First-principles data

Crystal  Symmetry  System  Theory  Remark  Result  expt.
CsMg3ZnPAs2  Pmm2, #25  -1.5% biaxial strain in the (010) plane  GAM  -  lowest photon energy hν with α ≥ 10 μm⁻¹ 2.296 eV; optical reflectivity at a wavelength of 589 nm 32.02 %; n at 589 nm 3.578; absorption index k at 589 nm 0.309; n at 193 nm 1.042; absorption index k at 193 nm 1.913  -
K4WO5  I4  -  AM05  -  volume per atom 18.2 A^3/atom  -
Ca2HgO2I2  C2/m, #12  -  PBEsol  -  lowest photon energy hν with α ≥ 10 μm⁻¹ 3.348 eV; optical reflectivity at a wavelength of 589 nm 18.86 %; n at 589 nm 2.536; absorption index k at 589 nm 0.000; n at 193 nm 1.763; absorption index k at 193 nm 2.184  -
CaHfPb2O6  F-43m, #216  -  r2SCAN  -  lowest photon energy hν with α ≥ 10 μm⁻¹ 4.046 eV; optical reflectivity at a wavelength of 589 nm 16.49 %; n at 589 nm 2.368; absorption index k at 589 nm 0.000; n at 193 nm 2.055; absorption index k at 193 nm 1.204  -
ZnGaAlS4  I-4, #82  +2.4% biaxial strain in the (001) plane  HSE06@PBE  -  theoretical energy gap 3.84 eV  -
AgIn2F7  R-3m, #166  -2.25% uniaxial strain along [0001], other dimensions held  LMBJ  -  theoretical energy gap 3.07 eV  -
BaAg2CuF8  I-4, #82  -  PBEsol  -  magnetic moment 0.07 μB/atom  -
CrHgTe4  P2/m, #10  -  PBEsol  -  magnetic moment 0.00 μB/atom  -
Ag2AsF8  C2/m, #12  -  OFR2  doubtful: it includes the strain energy of another functional's geometry  heat of formation -1.60 eV atom⁻¹  -
FeAlSi2  Cmcm  -  LDA  doubtful: it includes the strain energy of another functional's geometry  heat of formation -0.46 eV atom⁻¹  -
In5GaAlP7  R3m  -1.2% biaxial strain in the (0001) plane  r2SCAN  -  a 4.036 Å; c-axis length 70.66 Å; calculated density 4.435 g/cm³; mean nearest-neighbour distance 2.456 Å; d_min(Al–first shell) 2.354 Å; maximum first-shell bond length around aluminum 2.435 Å  -
Sr2Ni4CuSb3  P-4m2, #115  -  r2SCAN  -  heat of formation -0.49 eV atom⁻¹  -
CsUZrTe5  Pmma, #51  +0.75% shear strain between [001] and [010]  HSE06  -  theoretical energy gap 0.00 eV  -
spinel zinc gallate  Fd-3m, #227  +1.5% biaxial strain in the (001) plane, other dimensions held  PBEsol  -  E(ε) − E(0) 5.320 meV per atom; average in-plane stress (tensile positive) 5.694 GPa  -
Co4Ni3Pd  P-6m2, #187  -  OFR2  -  magnetic moment 1.16 μB/atom  -
CoCuAl  I4mm, #107  -1.5% uniaxial strain along [100]  r2SCAN  -  electronic density of states near the Fermi level (within about 0.2 eV) 0.441 states/eV per atom; average Fermi velocity 4.298 10⁵ m/s  -
Nb8Ni3Au  C2/m, #12  -  MACE-MPA-0 (machine-learned potential)  without LO-TO splitting  maximum zone-center phonon frequency (no LO-TO splitting) 223 cm⁻¹  -
ScAuSn  P63/mmc  -  OFR2  -  volume per atom 20.4 A^3/atom  ScAuSn (F-43m): volume = 22.04 Å³/atom (diffraction)
C8H8N4O2  P21/c  -  HSE06+D3  -  theoretical minimum direct band gap 5.688 eV  -
Mo3Ta5  P4/mmm  -  PET-OMat-S (machine-learned potential)  -  elastic stiffness c44 40.83 GPa; Poisson's ratio (Hill) 0.380; vL (polycrystal) 4.458 km/s; shear sound speed (polycrystalline) 1.963 km/s; Debye temperature derived from elastic moduli 255.7 K  -
As2SeS2O2  C2/c  -  r2SCAN+D3(BJ)  -  calculated density 4.017 g/cm³; mean nearest-neighbour distance 1.885 Å; a 18.89 Å; b 4.533 Å; c-axis length 6.351 Å; β (conventional cell) 98.96 degrees  -
VRu3  P63/mmc, #194  -  MS1  -  theoretical energy gap 0.00 eV  -
PbBi2S4  R-3m, #166  -1% biaxial strain in the (0001) plane  r2SCAN  -  theoretical minimum direct band gap 1.141 eV  -
KZrCl3  P63/mmc  on the lattice of KTiCl3  r2SCAN+SOC  doubtful  electronic density of states near the Fermi level (within about 0.2 eV) 0.432 states/eV per atom  -